DFT results

DFT (PBEsol) run on tetragonal La2Hf2O5Se2 (I4/mmm) finished: calculated smallest valence-to-conduction band gap at the same k-point = 1.705 eV
PBE0@PBE run on trigonal CdZn2Se3 (cadmium zinc selenide) (P3m1), (11-20) face, slab thickness = 8.2 Å finished: calculated smallest valence-to-conduction band gap at the same k-point = 3.278 eV
DFT (PBEsol) run on rhombohedral ordered Hg0.5Zn0.5S (R3m), (11-20) face, slab thickness = 5.9 Å finished: calculated smallest valence-to-conduction band gap at the same k-point = 1.543 eV
HSE12 run on monoclinic YInSe3 (yttrium indium selenide) (P2_1/m), (010) face, slab thickness = 4.1 Å finished: calculated smallest valence-to-conduction band gap at the same k-point = 2.942 eV
DFT (PBEsol) run on trigonal Ga4NP2Sb (P3m1), (11-20) face, slab thickness = 5.7 Å finished: calculated smallest valence-to-conduction band gap at the same k-point = 0.652 eV
hybrid DFT (HSE06) run on rhombohedral HgGa4P4Se (R3m), (11-20) face, slab thickness = 7.8 Å finished: calculated smallest valence-to-conduction band gap at the same k-point = 2.335 eV
hybrid DFT (HSE06) run on trigonal Sr3P2 (tristrontium diphosphide) (P-3m1), (10-10) face, slab thickness = 17.6 Å finished: calculated smallest valence-to-conduction band gap at the same k-point = 0.488 eV
HISS run on rhombohedral AgCuF6 (silver copper fluoride) (R-3), (11-20) face, slab thickness = 5.2 Å finished: calculated smallest valence-to-conduction band gap at the same k-point = 2.893 eV, largest on-site spin moment = 0.087 μB
hybrid DFT (HSE06) run on trigonal MgPbSnSe3 (magnesium lead tin selenide) (P3m1), (11-20) face, slab thickness = 6.2 Å finished: calculated smallest valence-to-conduction band gap at the same k-point = 1.040 eV
HSE06+D3(BJ) run on rhombohedral AlPSe3 (R3), two-dimensional structure, 4 ML (remark: doubtful: the gap is so narrow that the bands may be crossed or inverted) finished: calculated smallest valence-to-conduction band gap at the same k-point = 0.558 eV
HSE06+D3 run on trigonal ordered GaTe0.5S0.5 (P-3m1) finished: calculated smallest valence-to-conduction band gap at the same k-point = 1.532 eV, hole conductivity effective mass (directional harmonic mean) = 0.265 m0
LDA (VWN) run on rhombohedral TiCl2 (titanium(II) chloride) (R3m), two-dimensional structure, 4 ML finished: calculated smallest valence-to-conduction band gap at the same k-point = 1.010 eV
MS0 run on AuO (I41/a) finished: calculated smallest valence-to-conduction band gap at the same k-point = 0.734 eV
HSE06@PBE run on CdCl2 (R-3m), sheet, 1 layer finished: calculated smallest valence-to-conduction band gap at the same k-point = 5.312 eV; vs measured: bulk CdCl2 (R-3m): band gap = 6.4 eV (single crystal, near-normal-incidence reflectance)
MS0 run on Pb6Se5Te (P-3m1) finished: calculated smallest valence-to-conduction band gap at the same k-point = 0.578 eV
hybrid DFT (HSE06) run on trigonal Zn3S2Te (P3m1), (11-20) face, slab thickness = 4.0 Å finished: calculated smallest valence-to-conduction band gap at the same k-point = 3.707 eV
DFT (PBEsol) run on monoclinic MgLa2ZrO6 (magnesium lanthanum zirconium oxide) (P2_1/c), (010) face, slab thickness = 5.8 Å finished: calculated smallest valence-to-conduction band gap at the same k-point = 3.349 eV
HISS run on PbSbO2I, (110) film, about 11 Å thick (on the ordered crystal's own axes), with Cl for the outermost I finished: calculated smallest valence-to-conduction band gap at the same k-point = 3.720 eV
hybrid DFT (HSE06) run on tetragonal BaMg2Bi2 intermetallic (I4/mmm), (101) face, slab thickness = 13.2 Å finished: calculated smallest valence-to-conduction band gap at the same k-point = 1.124 eV
DFT (PBEsol) run on tetragonal LiYS2 (lithium yttrium sulfide) (I4_1/amd), (110) face, slab thickness = 9.5 Å finished: calculated smallest valence-to-conduction band gap at the same k-point = 1.596 eV
HSE12s run on orthorhombic P2S3 (diphosphorus trisulfide) (Pmn2_1), two-dimensional structure, 1 layer thick finished: calculated smallest valence-to-conduction band gap at the same k-point = 3.718 eV
HISS run on monoclinic Ti2Sn3S4Se6 (Cm), two-dimensional structure, 2 ML finished: calculated smallest valence-to-conduction band gap at the same k-point = 1.594 eV
hybrid DFT (HSE06) run on trigonal SrMg2As2 (strontium magnesium arsenide) (P-3m1), (10-11) face, slab thickness = 13.5 Å finished: calculated smallest valence-to-conduction band gap at the same k-point = 2.170 eV
DFT (PBEsol) run on monoclinic In2TiF6 (indium titanium fluoride) (C2/m), (010) face, slab thickness = 11.3 Å finished: calculated smallest valence-to-conduction band gap at the same k-point = 1.500 eV
HSE12s run on CdHg4SSe4 (Imm2), (010) surface, 8.6 Å film finished: calculated smallest valence-to-conduction band gap at the same k-point = 1.444 eV
hybrid DFT (HSE06) run on In4NP3, thin film exposing the (11-20) face, approximately 10 Å thick, with As on the outermost P sites finished: calculated smallest valence-to-conduction band gap at the same k-point = 1.249 eV
rVV10 run on monoclinic NaAlP2Se6 (C2), two-dimensional structure, 1 layer thick finished: calculated smallest valence-to-conduction band gap at the same k-point = 2.011 eV
hybrid DFT (HSE06) run on Sr2NF (Fd-3m), (001) surface, 13.2 Å film finished: calculated smallest valence-to-conduction band gap at the same k-point = 1.698 eV
hybrid DFT (HSE06) run on rhombohedral CsClF6 (R-3) finished: calculated smallest valence-to-conduction band gap at the same k-point = 4.808 eV
hybrid DFT (HSE06) run on monoclinic SrSnS2 (strontium tin sulfide) (P2_1/m), (100) face, slab thickness = 12.6 Å finished: calculated smallest valence-to-conduction band gap at the same k-point = 1.698 eV
DFT (PBEsol) run on cubic KBaHgSb (potassium barium mercury antimonide) (F-43m), (110) face, slab thickness = 8.7 Å finished: calculated smallest valence-to-conduction band gap at the same k-point = 0.554 eV
hybrid DFT (HSE06) run on orthorhombic ordered In0.8Ga0.2N (Imm2), (100) face, slab thickness = 3.4 Å finished: calculated smallest valence-to-conduction band gap at the same k-point = 2.465 eV; vs measured: In0.8Ga0.2N (alloy, P63mc): band gap = 0.98 eV (film, 10 K, photoluminescence)